Calculated properties

| formula | symmetry | case | functional | remark | result | experiment |
|---|---|---|---|---|---|---|
| carobbiite (KF) | - | - | HSE06+D3 | - | static dielectric constant ε_0 5.2 | static permittivity = 5.46 |
| CuHo₂BaO₅ | Pnma, No. 62 | - | r2SCAN, with PBEsol+U's ε∞ | - | static dielectric constant ε_0 18.1 | static permittivity = 15.3 (at 10.48 GHz) |
| Sn₂ZnSr₂OS₆ | P-42₁m, No. 113 | structure from r2SCAN relaxation | G0W0 from r2SCAN, plus r2SCAN's shift by spin-orbit coupling | - | theoretical band gap 3.77 eV | band gap = 3.52 eV (tetragonal) |
| wurtz-stannite GaCd₂AgS₄ | - | structure from r2SCAN relaxation | G0W0 and the Wannier-Mott model, for the lowest exciton, which may be dark or indirect | with the binding by the Wannier–Mott model | theoretical optical bandgap 2.36 eV | band gap = 2.15 eV (300 K) |
| fluorite CdF₂ | Fm-3m, No. 225 | - | r2SCAN, Reuss's bound at 300 K | - | K_0 104 GPa | bulk modulus = 105.4 GPa (adiabatic) |
| Co₃LuB₂ | P6/mmm, No. 191 | - | HSE06+D3 | - | net magnetization 0.17 μB/atom | - |
| NiYSb | F-43m, No. 216 | - | LAK | - | atomic volume 22.1 Å3/atom | volume = 20.96 Å³/atom (diffraction) |
| Sn₂BaS₅ | Pccn, No. 56 | - | BLYP | - | unit cell dimension a 6.884 Å; unit-cell parameter b 11.088 Å; c 12.180 Å | a = 6.674, b = 10.607, c = 11.394 Å (293 K, diffraction, on the paper's own axes) |